{"compound": "NiY2Zn", "space_group": "Fm-3m", "method": "HSEsol", "ν_VRH": 0.308}
{"compound": "rocksalt InN", "space_group": "Fm-3m", "method": "GGA-PBEsol", "ν_VRH": 0.255, "aggregate compressional wave velocity VP [km/s]": 6.119, "transverse sound velocity vt of the polycrystalline aggregate [km/s]": 3.507, "θD from elastic constants [K]": 498.9, "experimental value": "InN (wurtzite, P63mc): Debye temperature = 660 K (calorimetric, calorimetry)"}
{"compound": "perovskite AlCTi3", "method": "GGA-PBEsol", "ν_VRH": 0.229, "aggregate compressional wave velocity VP [km/s]": 8.489, "transverse sound velocity vt of the polycrystalline aggregate [km/s]": 5.033, "θD from elastic constants [K]": 685.4, "experimental value": "Poisson's ratio = 0.25 (powder)"}
{"compound": "HfSb", "space_group": "P2_13", "method": "GGA-PBEsol", "ν_VRH": 0.273, "aggregate compressional wave velocity VP [km/s]": 4.237, "transverse sound velocity vt of the polycrystalline aggregate [km/s]": 2.369, "θD from elastic constants [K]": 282.4}
{"compound": "Al8Pt3Ru5", "space_group": "Pm-3m", "method": "GGA-PBEsol", "ν_VRH": 0.266, "aggregate compressional wave velocity VP [km/s]": 6.151, "transverse sound velocity vt of the polycrystalline aggregate [km/s]": 3.476, "θD from elastic constants [K]": 484.9}
{"compound": "Cu6LuO8", "space_group": "Fm-3m", "method": "HSE", "ν_VRH": 0.360}
{"compound": "BaGeMg", "space_group": "P2_13", "method": "GGA-PBEsol", "ν_VRH": 0.287, "aggregate compressional wave velocity VP [km/s]": 3.472, "transverse sound velocity vt of the polycrystalline aggregate [km/s]": 1.896, "θD from elastic constants [K]": 200.4}
{"compound": "Mg6NSi2", "space_group": "Fm-3m", "method": "GGA-PBEsol", "ν_VRH": 0.243, "aggregate compressional wave velocity VP [km/s]": 7.114, "transverse sound velocity vt of the polycrystalline aggregate [km/s]": 4.143, "θD from elastic constants [K]": 534.7}
{"compound": "Ca2RuAlO6", "space_group": "Fm-3m", "method": "r²SCAN", "remark": "not the ground state", "ν_VRH": 0.260, "aggregate compressional wave velocity VP [km/s]": 8.545, "transverse sound velocity vt of the polycrystalline aggregate [km/s]": 4.864, "θD from elastic constants [K]": 726.8}
{"compound": "TaTcIrAl", "space_group": "F-43m", "method": "GGA-PBEsol", "ν_VRH": 0.280, "aggregate compressional wave velocity VP [km/s]": 5.653, "transverse sound velocity vt of the polycrystalline aggregate [km/s]": 3.127, "θD from elastic constants [K]": 423.3}
{"compound": "MgN6", "space_group": "Fddd", "method": "r²SCAN", "ν_VRH": 0.278, "aggregate compressional wave velocity VP [km/s]": 4.063, "transverse sound velocity vt of the polycrystalline aggregate [km/s]": 2.254, "θD from elastic constants [K]": 294.4}
{"compound": "GaInS2", "space_group": "C2/m", "method": "r2SCAN+D3(BJ)", "remark": "doubtful", "ν_VRH": 0.273}
{"compound": "As3Sc4Se", "space_group": "Pm-3m", "method": "r²SCAN", "ν_VRH": 0.224, "aggregate compressional wave velocity VP [km/s]": 5.992, "transverse sound velocity vt of the polycrystalline aggregate [km/s]": 3.576, "θD from elastic constants [K]": 431.2}
{"compound": "Pd12V", "space_group": "Im-3", "method": "GGA-PBEsol", "ν_VRH": 0.362}
{"compound": "CuF6K2Na", "space_group": "Fm-3m", "method": "vdW-DF2", "remark": "not the ground state", "ν_VRH": 0.263, "aggregate compressional wave velocity VP [km/s]": 5.154, "transverse sound velocity vt of the polycrystalline aggregate [km/s]": 2.923, "θD from elastic constants [K]": 395.4}